Compound & Symmetry & System & expt. & Functional & Remark & Highest Γ-point phonon frequency [cm⁻¹] \\
\hline
NiAu₂Cu & Pmmm, no. 47 & - & - & HSE06 & without LO-TO splitting & 211 \\
HfAgZn₄ & P4/mmm, no. 123 & - & - & PBEsol & without LO-TO splitting & 186 \\
rutile titanium dioxide & P4₂/mnm, no. 136 & - & highest zone-centre phonon 24.78 THz (rutile, B2g mode, Raman scattering) & r²SCAN & without LO-TO splitting & 812 \\
Al5C3N & P63mc & +1% uniaxial strain along [11-20], other dimensions held & unstrained Al5C3N (P63mc): highest zone-centre phonon 855 cm⁻¹ (powder, Raman backscattering) & PBEsol & without LO-TO splitting & 861 \\
AuCu₂Zn & P4/mmm, no. 123 & - & - & PBEsol & without LO-TO splitting & 211 \\
cobalt mononitride & F-43m, no. 216 & - & - & r²SCAN & without LO-TO splitting & 643 \\
orthorhombic antimony selenide & Pnma, no. 62 & uniaxial strain ∥ [001]: +2% & Sb2Se3 (Pnma): highest zone-centre phonon 213 cm⁻¹ (at 300 K, by Raman spectroscopy, on a single crystal) & LDA & without LO-TO splitting & 217 \\
TiCo₃B & Pm-3m, no. 221 & same cell size and shape as ZrCo₃B & - & r²SCAN & doubtful; without LO-TO splitting & 701 \\
L12 Pt₃In & Pm-3m, no. 221 & biaxial ε∥ = +0.8%, (111) plane & - & HISS & without LO-TO splitting & 189 \\
CoAuCu & P3m1, no. 156 & - & - & r²SCAN & without LO-TO splitting & 239 \\
β-strontium cyanamide & R-3m, no. 166 & at 4 GPa & - & PBEsol & without LO-TO splitting & 2082 \\
HfTiZn & P4/nmm & - & - & PBEsol & without LO-TO splitting & 252 \\